First-principles data

DFT-r2SCAN predicts that a (110)-oriented surface of AlAsO₄ (aluminum arsenate) (I4̄, #82) (remark: may be polar) has a surface formation energy of 1.35 J/m².

DFT-HSE06 predicts that Sn4TeSe3 (Pmn21) has a calculated smallest direct gap of 0.50 eV and a calculated band gap including spin-orbit coupling of 0.35 eV.

DFT-r2SCAN gives MgB₂O₄ (magnesium metaborate) (Pbcn, #60) a shear modulus G of 25 GPa and an elastic modulus (E) of 67 GPa.

HSE06, as a correction to r2SCAN+rVV10 predicts that a (111̄)-oriented surface of cesium mercury nickel bromide Cs₂Hg₂NiBr₈ (C2/m, #12) (remark: about 0.6 eV less on a face of like energy) has a HSE06 ionization potential of 6.64 eV and an EA (HSE06, most stable surface) of 3.61 eV.

r2SCAN+rVV10 predicts that a (100)-oriented surface of La-Ni-Bi compound LaNi₄Bi₁₂ (Im3̄, #204) (spin-unpolarized) has a surface formation energy of 0.61 J/m².

HSEsol gives chalcopyrite zinc tin arsenide a net spin moment of 0.00 μ_B/atom.

r2SCAN+rVV10 predicts that Bi2TeBr (R-3m) has a calculated density of 7.35 g/cc, a decomposition energy ΔE_d (compound minus competing phases) of 17 meV atom⁻¹ and an atomisation energy per atom of 2.66 eV per atom.

r2SCAN+rVV10 predicts that CdAs₂O₆ (cadmium metaarsenate) (P3̄1m, #162) has an enthalpy of formation of -1.47 eV per atom.

DFT-r2SCAN predicts that a (011̄2)-oriented surface of Lu-Co-Ru compound Lu₂CoRu₃ (R3̄m, #166) has a workfunction of 3.68 eV.

DFT-r2SCAN predicts that Ti3TaC2N2 (R-3m) has a calculated density of 7.76 g/cc, a decomposition energy ΔE_d (compound minus competing phases) of 20 meV atom⁻¹, an atomisation energy per atom of 7.26 eV per atom and a density of states at the Fermi energy of 0.35 per eV per atom.

DFT-r2SCAN gives a (112̄0)-oriented surface of actinium gallium nitride AcGaN (R3̄m, #166) a surface formation energy of 0.95 J/m².

When InAs (F-43m) is measured, the band gap is 0.36 eV. G0W0 from HSE06 predicts that zinc-blende indium arsenide (start: HSE06) has a minimum direct energy gap E_g from HSE06-based G₀W₀ of 0.52 eV and a smallest vertical gap relative to the band gap E_g, both from HSE06-based G₀W₀ of 0.00 eV.

RPBE predicts that the (001) surface of Sr4AuCd3 (Pmm2) has a RPBE adsorption energy of N of -0.13 eV.

DFT-r2SCAN predicts that Hf2NiP (P21/m) has a shear modulus G of 104 GPa and an elastic modulus (E) of 260 GPa.

r2SCAN+rVV10 predicts that the (001) surface of Ag2CdSiS4 (I-42m) (remark: may be polar) has a surface formation energy of 1.28 J/m².

DFT-r2SCAN gives the barium lanthanum bismuth oxide Ba₂LaBiO₆ (C2/m, #12) a net spin moment of 0.00 μ_B/atom.

DFT-HSE06 gives Lu2PdO4 (Cmce) a calculated smallest direct gap of 2.11 eV and a calculated band gap including spin-orbit coupling of 2.03 eV.

the study of a defect (r2SCAN, against HSE06's band edges) predicts that Si on the As site in BeSnAsP (Cc, #9) has a defect formation energy at mid-gap under the most favorable growth conditions of 1.64 eV.

r2SCAN+rVV10 gives Tl₅Nb₂S₄Br₉ (Immm, #71) a calculated density of 5.96 g/cc, a decomposition energy ΔE_d (compound minus competing phases) of 4 meV atom⁻¹ and an atomisation energy per atom of 3.53 eV per atom.

DFT-r2SCAN predicts that the (01-18) surface of Mg2Zn7 (R-3m) (remark: perhaps lowered by a distortion) has a surface formation energy of 0.89 J/m².

r2SCAN+rVV10 predicts that In3PSe2S (Cm) has an enthalpy of formation of -0.49 eV per atom.

r2SCAN+rVV10 gives the (0001) surface of Sb8Te9 (R-3m) a surface formation energy of 0.17 J/m².

r2SCAN+rVV10 predicts that a (101̄0)-oriented surface of niobium sulfide Nb₃S₄ (P6₃/m, #176) has a surface formation energy of 0.97 J/m².

r2SCAN+DMFT at 600 K gives CuMnO2 (C2/m) (double counting: following, kelvin: 600) a magnetic-ion character at the poorer band edge in DMFT, set to 0 if gapless or if a wide band determines the gap of 42 %.

DFT-r2SCAN gives the strontium lead chloride SrPb₂Cl₆ (Pnma, #62) a self-trapping energy of the electron polaron of 0.88 eV, an energy of the self-trapped electron level below the conduction band edge of 2.55 eV and an E_ST (electron localised on a metal or metalloid) of 0.88 eV.

DFT-r2SCAN gives a (102)-oriented surface of calcium copper germanide CaCu₂Ge₂ (I4/mmm, #139) a surface formation energy of 1.03 J/m².

DFT-HSE06 predicts that the sodium silver chloride Na₄AgCl₅ (I4/m, #87) has a calculated smallest direct gap of 4.99 eV.

DFT-r2SCAN gives the Li-Sc-Rh compound LiSc₂Rh₃ (P4/mmm, #123) a net spin moment of 0.00 μ_B/atom.

DFT-HSE06 predicts that the zinc beryllium oxide Zn₂BeO₃ (Imm2, #44) has a calculated smallest direct gap of 3.57 eV, a calculated density of 5.22 g/cc and a decomposition energy ΔE_d (compound minus competing phases) of 76 meV atom⁻¹.

the study of a defect (r2SCAN, against HSE06's band edges) predicts that As at an interstitial site in scandium gallium oxide Sc₃Ga₅O₁₂ (Ia3̄d, #230) has a defect formation energy at mid-gap under the most favorable growth conditions of 5.07 eV and an energy to form the interstitial from its elemental reservoir at a mid-gap Fermi level of 5.07 eV.

r2SCAN+rVV10 predicts that Na6Hf2O7 (P-1) has a net spin moment of 0.00 μ_B/atom.

r2SCAN+rVV10 predicts that the vanadium boride V₂B₃ (Cmcm, #63) has a shear modulus G of 257 GPa and an elastic modulus (E) of 598 GPa.